Crystal  Space group  Case  Functional  Remark  Result  experiment
Au7CdAl2  I4/mmm  (114) surface  r2SCAN  -  surface energy 0.89 J/m2  -
zinc-blende CuCl  F-43m  -  r2SCAN+rVV10  -  energy of formation -0.58 eV/atom  formation enthalpy = -137.2 kJ/mol
Bi1 Ca2 Ga1 O6  R3  -  r2SCAN  -  net moment 0.00 μB/atom  -
Pb2TeSe  R-3m  -  r2SCAN+rVV10  -  shear modulus 28.6 GPa; Young's modulus 72 GPa  -
Ag1 Ga2 Tb1  Cmcm  -  HSE06  4f levels left out  computed band gap 0.00 eV  -
Mg2 O4 Si1  P-3m1  -  AFQMC on cohesion (against r2SCAN)  -  correction by AFQMC to the cohesive energy -0.02 eV per atom  -
Ag2 Be1 Sn1 Te4  I-42m  -  r2SCAN  -  bulk modulus 46 GPa  -
C2H6PONSCl2  P-1  -  r2SCAN+rVV10  -  volume 12.7 Å³/atom  volume = 13.27 Å³/atom (143 K, diffraction)
Ti2V3C4  C2/m  (010) surface  r2SCAN  -  surface energy 1.88 J/m2  -
Ba2Pb  Pnma  -  r2SCAN  -  bulk modulus 20 GPa  -
B4 Mn2 Ta1  Immm  -  r2SCAN  -  volume 8.8 Å³/atom  -
F6 Mg1 Sn1  R-3  -  the RPA on formation and cohesion (on r2SCAN's orbitals)  from white Sn  formation energy by the RPA -3.11 eV per atom  -
LiH3As2O7  P-1  -  r2SCAN  -  energy of formation -1.33 eV/atom  -
ordered WTe0.5Se1.5  P3m1  -  r2SCAN+rVV10  -  volume 21.8 Å³/atom  -
B1 Ca3 O3 Sb1  P6_3/mmc  -  r2SCAN  -  energy of formation -2.60 eV/atom  -
Er1 Ni3 Si1  I4mm  -  r2SCAN  -  bulk modulus 154 GPa  -
V3Si2O8  P21/c  -  r2SCAN  -  density 3.95 g/cm³; energy above competing phases 46 meV/atom; cohesive energy 6.27 eV/atom  -
ordered Hg0.5Zn0.5O  R-3m  -  r2SCAN  -  energy of formation -0.96 eV/atom  -
Al4 Ba1 Se7  Pc  -  G0W0 from r2SCAN, before the exciton  -  computed band gap by G0W0, before the exciton 4.29 eV  -
Be1 Cu2 Ge1 S4  I-4  -  HSE06  -  computed band gap 2.20 eV  -
TaNbO4  P21  -  r2SCAN  -  volume 11.7 Å³/atom  -
FeSbO4  I41md  -  r2SCAN+U with spin-orbit coupling  -  canting angle 0.00 °; weak moment per magnetic atom 0.000 μB  -
Ca2 In1 N1  Cmcm  -  r2SCAN  -  volume 22.0 Å³/atom  volume = 22.16 Å³/atom (diffraction)
Lu1 O4 Pa1  P4/mmm  -  r2SCAN  -  net moment 0.00 μB/atom  -
(131) B6 Nb5 surface  Cmmm  -  r2SCAN  -  work function 4.23 eV  -
Mg3 Mo1 N4  Pmn2_1  -  the RPA on formation and cohesion (on r2SCAN's orbitals)  -  formation energy by the RPA -0.86 eV per atom; cohesive energy by the RPA 4.55 eV per atom  -
Al2 Cd3 Se6  R3  -  r2SCAN  -  bulk modulus 36 GPa  -
(110) N1 Ti4 surface  Cmmm  -  r2SCAN  -  surface energy 2.19 J/m2  -
chalcopyrite LiAlTe2  -  -  r2SCAN  -  volume 30.2 Å³/atom  -
Mo1 O3 Y1  Pnma  -  derived from the RPA on the spins' coupling (on r2SCAN+U's orbitals)  -  lead of the best antiparallel order over parallel spins by the RPA 95 meV per magnetic atom  -
H1 K1 S3  P2_1  -  diffusion Monte Carlo on cohesion (with LDA's fixed nodes, against r2SCAN+rVV10)  -  correction by diffusion Monte Carlo to the cohesive energy -0.12 eV per atom  -
Ga1 Mo1 O6 V2  R3  -  r2SCAN  -  net moment 0.00 μB/atom  -